r2SCAN run on CmPd3 [Pm-3m] finished: mean atomic volume = 17.7 Å³ per atom
PET-OMat-S (machine-learned potential) run on In2Al2NP3 [Pmm2, orthorhombic] finished: mean atomic volume = 20.4 Å³ per atom
PBEsol run on Al7NP6 [R3m] finished: mean atomic volume = 19.0 Å³ per atom
PBEsol run on SnGe12Si [R3m], at 6 GPa finished: mean atomic volume = 21.7 Å³ per atom
MACE-MPA-0 (machine-learned potential) run on SrMn3O4 [Cmmm, orthorhombic] finished: mean atomic volume = 15.4 Å³ per atom
PET-MAD-S 1.6+D3(BJ) (machine-learned potential) run on stannite Cu2CdSnSe4 [I-42m, tetragonal] finished: mean atomic volume = 24.1 Å³ per atom [observed: volume 24.26 Å³/atom (diffraction)]
r2SCAN run on half-Heusler ScNiSb [F-43m, cubic] finished: mean atomic volume = 18.8 Å³ per atom
PBEsol run on InBi [P4/nmm, tetragonal], biaxially strained by +1.5% in the (100) plane finished: mean atomic volume = 29.7 Å³ per atom [observed: unstrained InBi (P4/nmm): volume 29.88 Å³/atom (diffraction)]